Benchmark for SrHg2 (Imma)

Volume. Calculations give 28.36 Å³/atom with r2SCAN. Measurements give 26.81 Å³/atom (diffraction).